Computed values

Within PBE, HfSnO$_4$ in No. 31 is found to have a calculated maximum gap around the Fermi energy of 2.072 eV and a calculated gap between the highest occupied and lowest unoccupied levels of 2.072 eV.

Ge$_3$Si$_2$C in No. 8 was studied in PBEsol, where its unit-cell edge length a equals 12.21 Å, its b-axis lattice constant equals 3.619 Å and its lattice constant c equals 5.226 Å.

Within PBEsol, Ba$_4$Mg$_2$In$_2$Si$_3$Ge in No. 42 is found to have a calculated VBM–CBM gap of 0.00 eV.

Within PET-MAD-S 1.6 (machine-learned potential), TiW$_4$ in No. 69 (remark: without LO-TO splitting) is found to have a top zone-centre optical mode of 216 cm^-1.

SnPbSeS in No. 119 was studied in PET-OMAD-S (machine-learned potential), where its heat of formation equals -0.49 eV atom⁻¹.

A nanosheet of 1T-SnSSe (5 monolayers) was studied in r2SCAN+rVV10 (remark: doubtful), where its E$_{vac}$ − E$_{CBM}$ equals 5.11 eV.

Al replacing Si ($\mathrm{Al_{Si}}$) (site 5 of 5) in SiC in No. 8 (substituted fraction x = 1/15) was studied in r2SCAN, where its electronic DOS in a window of about ±0.4 eV centered on the Fermi energy equals 0.055 states/eV per atom.

A neutral vacancy on the Zn sublattice ($\mathrm{V_{Zn}}$) in Hg$_2$ZnSTe$_2$ in No. 44 (30-atom supercell, elemental reference states) was studied in LDA (remark: doubtful), where its defect formation energy equals 1.96 eV.

A (110) thin film of Ni$_2$ZnGa (~8 Å thick, outermost Ga replaced by Pb) was studied in LDA, where its electronic DOS in a window of about ±0.2 eV centered on the Fermi energy equals 0.581 states/eV per atom.

Measurements on WS2 (monolayer, P63/mmc) find a band gap of 2.62 eV (monolayer, 77 K, scanning tunnelling spectroscopy). A nanosheet of WS$_2$ in No. 194 (layer number N = 1) was studied in LDA, where its calculated VBM–CBM gap equals 1.91 eV.

A neutral vacancy on the Zn sublattice ($\mathrm{V_{Zn}}$) in CdZnGe$_2$O$_6$ in No. 146 (40-atom supercell, elemental reference states) was studied in PBEsol, where its defect formation energy equals 5.64 eV.

The neutral Ga self-interstitial ($\mathrm{Ga_{i}}$) in TiCoGa$_5$ in No. 123 (28-atom supercell, elemental reference states) was studied in PET-OMat-S (machine-learned potential), where its defect formation energy equals 2.26 eV.